DFT results

Calculations on Zn2BeMgO4 (space group No. 121) with PBE0 yield a volume of 10.4 Å³ per atom.
Calculations on Al4Ir5RuMo2 (space group No. 139) with DFT-PBEsol yield a volume of 13.7 Å³ per atom.
Calculations on ordered Si0.125Ge0.875 (space group No. 115) (P = 4 GPa) with PET-MAD-S 1.6 (machine-learned potential) yield a volume of 21.4 Å³ per atom.
With PET-OMat-S+D3(BJ) (machine-learned potential), we obtain for AgSi2P3 (space group No. 44) a volume of 19.0 Å³ per atom.
With DFT (r2SCAN), we obtain for Zn4PbTe3Se2 (space group No. 12) a volume of 23.7 Å³ per atom.
Calculations on antifluorite magnesium methanide (+1.5% biaxial strain parallel to (110)) with DFT-PBEsol yield a volume of 13.6 Å³ per atom.
Calculations on In4NP2Sb (space group P-4m2) with DFT (r2SCAN) yield a volume of 24.7 Å³ per atom.
Calculations on Hf2N2Se (space group No. 194) with DFT (r2SCAN) yield a volume of 14.9 Å³ per atom.
Calculations on BaSrS2O8 (space group R-3) with DFT-PBEsol yield a volume of 14.4 Å³ per atom.
Calculations on V3Sn (space group P4/mmm) with PET-OMat-S (machine-learned potential) yield a volume of 15.4 Å³ per atom. When V3Sn (Pm-3n) is measured, the volume is 15.35 Å³/atom (diffraction).
With DFT-PBEsol, we obtain for PdAu2In (space group Fm-3m) a volume of 17.1 Å³ per atom.
With DFT-PBEsol, we obtain for ordered Cs1.5Na0.5Mo0.5W0.5O4 (space group No. 156) a volume of 20.1 Å³ per atom.